First-principles data

With GGA-PBE, we obtain for TiV₂MoO₁₀ [P4mm] a bulk modulus of 43 GPa.
With GGA-PBE, we obtain for the (0001) surface of EuCd2As2 [P-3m1] (7.3 Å film) a surface energy of 0.41 J/m².
Calculations on a freestanding sheet of MoPI [P6₃mc] (2-layer) with PBE+D3(BJ) (remark: doubtful) yield a work function of 5.18 eV.
With GGA-PBEsol, we obtain for ordered PtGe₀.₅Si₀.₅ [Pmn2₁] (remark: doubtful: it includes the strain energy of another functional's geometry) a formation energy of -0.57 eV per atom.
Calculations on a neutral niobium antisite on the tungsten site (site 2 of 3) in NbW₃S₄Se₄ [P3m1] (36-atom simulation cell) with PBE+D3(BJ) yield a mean outward shift of the defect site's first shell of neighbours of 0.031 Å and a largest shift of a host atom of 0.044 Å.
With GGA-PBEsol, we obtain for a neutral sulfur antisite on the selenium site in ordered PbS₀.₅Se₀.₅ [R3̄m] (28-atom supercell under +1.5% (0001) biaxial strain ({111} of the parent cubic lattice), pure-element chemical potentials) (remark: doubtful) a formation energy of 0.00 eV.
Calculations on a Ga₂Al₂As₃Sb(112̄0) slab [R3m] (4.2 Å slab) with GGA-PBE yield a surface energy of 0.43 J/m².
Calculations on a HfTa₂C₃(101̄0) slab [P3̄m1] (8.3 Å slab) with GGA-PBE yield a surface energy of 3.80 J/m².
Calculations on In₆As₂Sb₃P [Cm] with GGA-PBE (remark: doubtful: the cell and its end members may not have kept one structure) yield an energy of mixing from In3AsSb2 and In3AsP2 in the Cmc21 structure of 15.43 meV/atom.
In experiments on MoS2 (R3m), the C33 is 48.32 GPa (3-layer polytype, Raman interlayer breathing modes). In experiments on MoS2 (phase not stated), the Young's modulus is 270 GPa (ultrathin 2D layer). Calculations on 3R-MoS₂ [R3m] with PBE+D3(BJ) yield a shear modulus (Hill average) of 46.22 GPa, a Young's modulus (Hill average) of 111.4 GPa, an elastic constant C11 of 234.3 GPa, an elastic constant C12 of 57.28 GPa, an elastic constant C13 of 15.52 GPa and an elastic constant C33 of 58.17 GPa.
With MS2, we obtain for B6N3As2P [P31m] a calculated band gap of 0.49 eV.
Calculations on a freestanding sheet of Y₂GeI₂ [R3̄m] (2-layer) with PBE+D3(BJ) yield an ionization potential of 4.49 eV.